Simulation summary

Calculations on open-framework Si (Si24) (Cmcm) (-2.25% biaxial strain in the (001) plane) with GW (G0W0 from PBE) yield a calculated min. direct gap of 1.019 eV. In experiments on unstrained Si (Cmcm), the smallest direct gap is 1.39 eV (powder, optical absorption edge).
Calculations on Al2NP (R3m) with MACE-MPA-0+D3(BJ) (machine-learned potential) yield a single-crystal elastic constant C44 of 52.39 GPa.
Calculations on an ultrathin sheet of Cl6CrV (strained +0.75% along both in-plane axes) with PBEsol yield a calculated bandgap energy of 0.0 eV.
Calculations on HfMg2O6Si (R3) with r²SCAN+D3(BJ) yield a bulk modulus of 174 GPa.
Calculations on ditantalum pentoxide (Ta2O5) (C2/m) ((100) in-plane biaxial strain of +2%, no out-of-plane cell relaxation) with optB86b-vdW yield a calculated bandgap energy of 3.1 eV. Experimentally, Ta2O5 (phase not stated) has a band gap of 4.0 eV (n-type).
Calculations on ordered Zr0.5Hf0.5Cl3 (P-31m) with optB88-vdW (remark: doubtful) yield a near-Fermi-level density of states (DOS, window half-width ≈ 0.2 eV) of 0.249 states/eV per atom.
Calculations on Si3GeO8 (Cmmm) with rigid-ion Morse (force field) yield a bulk modulus of 296 GPa.
With PBEsol, we obtain for ordered SrTi0.5Zr0.5O3 (P4/mmm) (remark: doubtful) an electron band mass of 0.66 m0.
With PBEsol, we obtain for La2AlNiO6 (P4/mmm) (+1% biaxial strain in the (001) plane, other dimensions held) a calculated bandgap energy of 0.0 eV.
With PBE, we obtain for PdRu (P4/mmm) a near-Fermi-level density of states (DOS, window half-width ≈ 0.2 eV) of 1.560 states/eV per atom, a ⟨v_F⟩ of 3.899 10⁵ m/s, a Hill shear modulus of 112.6 GPa, an E_VRH of 291.7 GPa, a single-crystal elastic constant C11 of 381.6 GPa and a single-crystal elastic constant C12 of 155.9 GPa.
Calculations on gallium(III) phosphate (GaPO4) (I-4) with PBEsol yield an electron band mass of 0.61 m0.
Calculations on NbRe3 (Cmmm) with SevenNet-l3i5 (machine-learned potential) yield a mean atomic volume of 16 Å3/atom.
With PBEsol, we obtain for FeNiSn2 (P6/mmm) a lattice parameter along the a axis of 5.220 angstrom, a cell length c of 8.619 angstrom, a density of 8.619 g/cm^3, an average nearest-neighbor distance of 2.609 angstrom, a shortest Sn nearest-neighbour distance of 2.608 angstrom and a first-shell Sn bond distance (max.) of 2.651 angstrom.
With PBE, we obtain for NbP (I41md) a lattice parameter along the a axis of 3.343 angstrom, a cell length c of 11.43 angstrom, a density of 6.441 g/cm^3, an average nearest-neighbor distance of 2.540 angstrom, a shortest P nearest-neighbour distance of 2.540 angstrom and a first-shell P bond distance (max.) of 2.546 angstrom. In the lab, NbP (I41md) shows a = 3.334, c = 11.373 Å (single crystal, single-crystal X-ray diffraction) and a density of 6.5 g/cm³ (tetragonal, 298 K).
Calculations on Cd3Pr (R-3m) (+1% biaxial strain in the (0001) plane) with LDA yield a maximum local spin moment of 2.218 μB.
With r2SCAN, we obtain for Ta2Nb3CN4 (P3m1) a near-Fermi-level density of states (DOS, window half-width ≈ 0.2 eV) of 0.279 states/eV per atom.
With PBE, we obtain for IrRu (P-6m2) ((0001) biaxial strain, ε = -1%) a calculated bandgap energy of 0.0 eV.
With PET-OMat-S (machine-learned potential), we obtain for Al2LaLuO6 (I-42m) (at 12 GPa) a mean atomic volume of 10 Å3/atom.
With PBE, we obtain for AlGaN3Sc (I4mm) a min. optical phonon freq. at Γ (imag. as negative) of 117.3 1/cm.
With PBE, we obtain for Al6Fe6Sc (Immm) a lattice parameter along the a axis of 4.953 angstrom, a unit cell dimension b of 8.412 angstrom and a cell length c of 8.549 angstrom.
Calculations on Al2InP3 (P3m1) ((0001) biaxial strain, ε = -1.2%) with PBEsol yield a strain perpendicular to the (0001) plane of 0.710 %.
With SevenNet-0+D3(BJ) (machine-learned potential), we obtain for CsSnI2Br perovskite (P4/mmm) (Pmmm order) a mean atomic volume of 44 Å3/atom.
With PET-OMat-S (machine-learned potential), we obtain for thorium diantimonide (ThSb2) (P4/nmm) ((110) biaxial strain, ε = +0.75%) a min. optical phonon freq. at Γ (imag. as negative) of 45.22 1/cm.
Calculations on CoCu (C2/m) (-1.6% uniaxial strain along [100]) with PET-OMat-S (machine-learned potential) yield an energy relative to the unstrained structure of 1.417 meV per atom and a uniaxial tensile stress (negative in compression) of -2.244 GPa.